{"compound": "Au2SnSrZn(100) surface", "space_group": "I-4m2", "system": "6.6 Å thick layer", "method": "SG4", "remark": "doubtful", "average DOS within approximately ±0.2 eV of the Fermi level [states/eV per atom]": 0.533}
{"compound": "Y3PBi2", "space_group": "P-3m1", "method": "GGA-PBEsol", "average DOS within approximately ±0.2 eV of the Fermi level [states/eV per atom]": 0.239}
{"compound": "La5YSb6", "space_group": "C2/m", "system": "(010) surface, 6.8 Å film", "method": "HSE06 hybrid DFT", "calculated E_gap [eV]": 0.00}
{"compound": "Cr2Pd9Sb", "space_group": "P4/mmm", "system": "neutral chromium-site vacancy (V(Cr)), calculated in a cell of 24 atoms", "method": "PBEsol+DMFT", "largest long-lived d-shell local moment in the paramagnetic state [Bohr magnetons]": 4.316, "largest equal-time local magnetic moment of any d shell [Bohr magnetons]": 4.405}
{"compound": "AuMg5Zn2", "space_group": "Fmmm", "system": "neutral interstitial gold (Au(i)), calculated in a cell of 32 atoms", "method": "r2SCAN meta-GGA", "largest displacement magnitude among host-lattice atoms [Å]": 1.190}
{"compound": "As5PY6", "space_group": "C2/m", "method": "r2SCAN meta-GGA", "cell length a [Å]": 7.104, "unit cell dimension b [Å]": 12.31, "c-axis lattice parameter [Å]": 7.103}
{"compound": "Mo3Ta", "space_group": "P4/mmm", "system": "neutral molybdenum-site vacancy (V(Mo)) (site 3 of 4), 32-atom supercell, Mo-rich conditions", "method": "BEEF-vdW", "remark": "doubtful: it includes the strain energy of another functional's geometry", "E_f [eV]": 3.81}
{"compound": "Hf2MnO3", "space_group": "P-62c", "method": "HSE03", "cell volume per atom [A^3/atom]": 12.2}
{"compound": "MgCdHg2Se4", "space_group": "P3m1", "system": "neutral O interstitial, 32-atom cell", "method": "HSE06 hybrid DFT", "calculated largest E_g near the Fermi energy [eV]": 0.848, "calculated occupied-unoccupied gap [eV]": 0.848}
{"compound": "Ca2In3Rh", "space_group": "R-3m", "system": "strontium at the calcium position (Sr(Ca)), substituted fraction x = 1/8", "method": "MACE-MPA-0 (machine-learned potential)", "substitutional energy [eV]": 0.17}
{"compound": "MoSeTe3Zr", "space_group": "P3m1", "system": "phosphorus at the tellurium position (P(Te)) (site 3 of 3), substituted fraction x = 1/12", "method": "rVV10", "substitutional energy [eV]": 0.83}
{"compound": "GaN", "system": "(110) film, ≈8 Å thick, Ga → Al substitution at the outermost Ga sites", "method": "r2SCAN meta-GGA", "electron affinity (EA) [eV]": 4.37}
{"compound": "Sb6Ti6Zr", "space_group": "P6/mmm", "method": "r2SCAN+SOC", "average DOS within approximately ±0.4 eV of the Fermi level [states/eV per atom]": 0.532}
{"compound": "AlCuNi2", "space_group": "I4/mmm", "method": "r2SCAN+rVV10", "average DOS within approximately ±0.2 eV of the Fermi level [states/eV per atom]": 0.306, "mean Fermi velocity ⟨v_F⟩ [10⁵ m/s]": 7.067}
{"compound": "Pt3Cu16Au2Zn3", "space_group": "P1", "system": "close pair", "method": "r2SCAN+SOC", "average DOS within approximately ±0.4 eV of the Fermi level [states/eV per atom]": 0.337}
{"compound": "ScIn3N4", "space_group": "R3m", "system": "S substituting for N (site 2 of 4), 1 in 16", "method": "HSE06 hybrid DFT", "calculated largest E_g near the Fermi energy [eV]": 1.093, "calculated occupied-unoccupied gap [eV]": 0.000}
{"compound": "Cd3Zn2SSe4", "space_group": "Cm", "method": "HSE06 hybrid DFT", "calculated largest E_g near the Fermi energy [eV]": 1.680, "calculated occupied-unoccupied gap [eV]": 1.680}
{"compound": "Tl3SeF", "space_group": "P21/m", "system": "(100) surface, 15.2 Å film", "method": "MS0", "remark": "doubtful: it includes the strain energy of another functional's geometry", "surface energy per unit area [J/m^2]": 0.16}
{"compound": "β-CSi", "system": "gold at the silicon position (Au(Si)), substituted fraction x = 1/27", "method": "DFT-LDA", "remark": "doubtful: it includes the strain energy of another functional's geometry", "substitutional energy [eV]": 5.91}
{"compound": "L12 CoPt3", "method": "HSE12s", "average DOS within approximately ±0.4 eV of the Fermi level [states/eV per atom]": 0.532, "spin polarization near the Fermi level [%]": -4.55, "maximum spin magnetic moment on a single atom [Bohr magnetons]": 2.643, "lab value": "ordered moment = 1.64 μB (for Co, polarized neutron diffraction)"}
{"compound": "BiS2Sc4", "space_group": "P21/m", "system": "lead at the bismuth position (Pb(Bi)), substituted fraction x = 1/4", "method": "PET-MAD-S 1.6 (machine-learned potential)", "substitutional energy [eV]": 0.50}
{"compound": "In2SiS3", "space_group": "P-1", "system": "sheet, 1 layer", "method": "MS0", "valence band maximum below the vacuum level [eV]": 5.22}
{"compound": "Ba3O7Ru2", "space_group": "I4/mmm", "system": "neutral barium-site vacancy (V(Ba)) (12-fold site), supercell size: 24 atoms, reference: pure elements", "method": "r2SCAN meta-GGA", "E_f [eV]": 6.76}
{"compound": "Bi2GeRh3", "space_group": "Cmc21", "method": "rev-vdW-DF2", "calculated E_gap [eV]": 0.00}
{"compound": "AsMg2SbSe6", "space_group": "R3", "method": "PBEsol+D3", "formation energy per atom [eV per atom]": -0.50}
{"compound": "Ga2S2Te", "space_group": "R-3m", "system": "sheet, 1L nanosheet", "method": "rVV10", "average DOS within approximately ±0.2 eV of the Fermi level [states/eV per atom]": 0.295}
{"compound": "Al12Nb2TiW", "space_group": "Cmm2", "system": "neutral titanium-on-aluminum antisite defect (Ti(Al)) (next to 8 Al, 2 Ti and 2 W), supercell size: 48 atoms, reference: pure elements", "method": "optB86b-vdW", "remark": "doubtful: it includes the strain energy of another functional's geometry", "E_f [eV]": 0.73}
{"compound": "FePt4Ni3", "space_group": "I4/mmm", "system": "neutral Fe vacancy, 32-atom cell", "method": "GGA-PBEsol", "average DOS within approximately ±0.4 eV of the Fermi level [states/eV per atom]": 1.250, "spin polarization near the Fermi level [%]": -25.37, "net spin magnetization integrated over the cell [Bohr magnetons]": 22.94, "maximum spin magnetic moment on a single atom [Bohr magnetons]": 3.106}
{"compound": "Hf2Co5B4", "space_group": "Fmmm", "system": "Mn substituting for Co (site 1 of 3), 1 in 15", "method": "PET-OMat-S (machine-learned potential)", "substitutional energy [eV]": 0.42}
{"compound": "In5As4Sb", "space_group": "I-4", "method": "r2SCAN meta-GGA", "formation energy per atom [eV per atom]": -0.36}
{"compound": "PtS6Sn2", "space_group": "C2/m", "system": "sheet, 1L nanosheet", "method": "HSE06@PBE", "electron affinity (EA) [eV]": 4.61}
{"compound": "Al3As3InSb", "space_group": "P3m1", "method": "GAM", "average electron effective mass [m0]": 0.08}